DFT results

With HSE06, we obtain for Rb3CeSc2Te6 (C2/m, monoclinic) a calculated band gap of 1.81 eV.
In experiments on BaFe2Al9 (P6/mmm), the band gap is 0 eV (hexagonal BaFe2Al9 type, metallic, no gap). Calculations on BaFe2Al9 (P6/mmm) with r²SCAN yield a calculated band gap of 0.00 eV.
Calculations on Sr5CaBi4 (C2/m) with HSE06 yield a calculated band gap of 0.00 eV.
Calculations on Pb2NpTeO8 (P21/c) with r²SCAN yield a calculated band gap of 1.67 eV.
Calculations on Ca2Pt3Al5 (Cmc21, orthorhombic) with r²SCAN yield a calculated band gap of 0.00 eV.
With HSE06, we obtain for Sr2RuO4 (I41/acd) a calculated band gap of 0.68 eV.
With HSE06, we obtain for Ca4Pu3TiN8 (R-3m, rhombohedral) a calculated band gap of 0.65 eV.
With HSE06, we obtain for CaZr4S8 (C2/m, monoclinic) a calculated band gap of 0.00 eV.
With HSE06, we obtain for Rb3MgCd2F9 (P-3m1, trigonal) a calculated band gap of 6.40 eV.
With r²SCAN, we obtain for Rb2TlInO4 (P2/m, monoclinic) a calculated band gap of 1.68 eV.
With r²SCAN, we obtain for BaSrSn (Pnma, orthorhombic) a calculated band gap of 0.32 eV.
With HSE06, we obtain for Hf2FePdSb2 (I-42d, tetragonal) a calculated band gap of 1.20 eV.
With r²SCAN, we obtain for MgGa2Al6 (C2/m, monoclinic) a calculated band gap of 0.00 eV.
With r²SCAN+rVV10, we obtain for Ba2GeTe2F2 (P-4m2, tetragonal) a calculated band gap of 0.79 eV.
Calculations on Sr5Pt3 (P4/ncc, tetragonal) with r²SCAN yield a calculated band gap of 0.00 eV.
Calculations on Rb2Pa2Te5 (Cmce, orthorhombic) with HSE06 yield a calculated band gap of 0.52 eV.
Calculations on MnAlF5 (Cmcm, orthorhombic) with HSE06 yield a calculated band gap of 6.08 eV.
With r²SCAN, we obtain for tungsten tetraboride (P63/mmc, hexagonal) a calculated band gap of 0.00 eV.
With HSE06, we obtain for BaYAgSeS2 (Cmcm, orthorhombic) a calculated band gap of 2.33 eV.
With HSE06, we obtain for FePa(PO4)2 (P-1, triclinic) a calculated band gap of 2.95 eV.
Calculations on BaUNpS6 (P-31c) with HSE06 yield a calculated band gap of 2.18 eV.
With r²SCAN, we obtain for Sc12Ni6P (Im-3, cubic) a calculated band gap of 0.00 eV.
Calculations on LiIn2PaSe4 (P2/m, monoclinic) with HSE06 yield a calculated band gap of 0.91 eV.
Calculations on HgNp2Br6 (P-31m) with HSE06 yield a calculated band gap of 3.10 eV.
Calculations on Nb3WS6 (P6322, hexagonal) with HSE06 yield a calculated band gap of 0.23 eV.
With HSE06, we obtain for Ba2PrSbO6 (Fm-3m, cubic) (remark: 4f levels left out) a calculated band gap of 5.69 eV.
With HSE06, we obtain for Rb3UPu2Se6 (C2/m, monoclinic) a calculated band gap of 0.90 eV.
Calculations on CsRbSnTe3 (P-1, triclinic) with HSE06 yield a calculated band gap of 1.78 eV.
With HSE06, we obtain for KBa3BiO6 (R-3c, rhombohedral) a calculated band gap of 3.27 eV.
Calculations on Ba8Bi4Zr3O24 (I4/mmm, tetragonal) with r²SCAN yield a calculated band gap of 2.22 eV.
With HSE06, we obtain for KCN4HO5 (Cc, monoclinic) a calculated band gap of 4.51 eV.
Calculations on HfMnRh2 (P4/mmm, tetragonal) with r²SCAN yield a calculated band gap of 0.00 eV.